Within the RPA on the bulk modulus (on r2SCAN's orbitals), Be4Te3Se (P-4m2) is found to have a RPA bulk modulus of 66.8 GPa.
Sr2O(CN2) (Pnma) was studied in diffusion Monte Carlo on cohesion (with LDA's fixed nodes), where its E_coh (DMC) equals 5.42 eV/atom.
Within r2SCAN with spin-orbit coupling in second variation, L10 NiPt (P4/mmm) is found to have an orbital magnetic moment of the most magnetic atom (r2SCAN) of 0.046 μ_B.
Within HSE, alpha-rubidium azide (I4/mcm) is found to have a theoretical direct band gap of 5.54 eV.
The (2 1 0) surface plane of KAg9Al2 (I4_1/amd) was studied in r²SCAN, where its surface energy σ equals 0.78 J/m^2.
Within r²SCAN, C15 YIr2 (Fd-3m) is found to have an energy cost of releasing solid yttrium of 2.62 eV per Y atom.
La2MgSnO6 (P2_1/c) was studied in HSE, where its enthalpy of formation equals -2.89 eV/atom.
Within r²SCAN, Er6MnBi2 (P-62m) (remark: 4f moments left out) is found to have a net magnetic moment μ of 0.11 μ_B/atom.
L12 CoNi3 (Pm-3m) was studied in r²SCAN, where its enthalpy of formation equals 0.02 eV/atom.
YMgSb (I4/mmm) was studied in r2SCAN+rVV10, where its ρ_calc equals 5.25 g/cm³, its formation energy ΔEcp relative to the most competing phases equals 63 meV per atom, its cohesion energy equals 3.86 eV/atom and its DOS at EF equals 0.34 per eV per atom.
The (2 0 -3) surface plane of SnI2Cl2 (C2/c) was studied in r2SCAN+rVV10, where its surface energy σ equals 0.11 J/m^2.
Within r²SCAN, TlAl(CO3)2 (R-3) is found to have a net magnetic moment μ of 0.00 μ_B/atom.
Within diffusion Monte Carlo on cohesion (with LDA's fixed nodes, against r2SCAN), YAlO3 (Pnma) is found to have a diffusion Monte Carlo correction to the cohesive energy of 0.01 eV/atom.
ordered Hf0.5Ti0.5O2 (P2/c) was studied in r²SCAN, where its bulk modulus B0 equals 167 GPa. In the lab, Hf0.5Ti0.5O2 (columbite-type (alpha-PbO2), disordered cations, Pbcn) shows a bulk modulus of 147 GPa (ceramic, 300 K, high-pressure x-ray diffraction).
Within AFQMC on cohesion (against r2SCAN), Cd2OTe (I-42d) is found to have an AFQMC correction to E_coh of 0.02 eV/atom.
Within r2SCAN+rVV10, the (1 2 4) surface plane of ordered Mg0.25Cd0.75Te (Amm2) is found to have a surface energy σ of 0.40 J/m^2.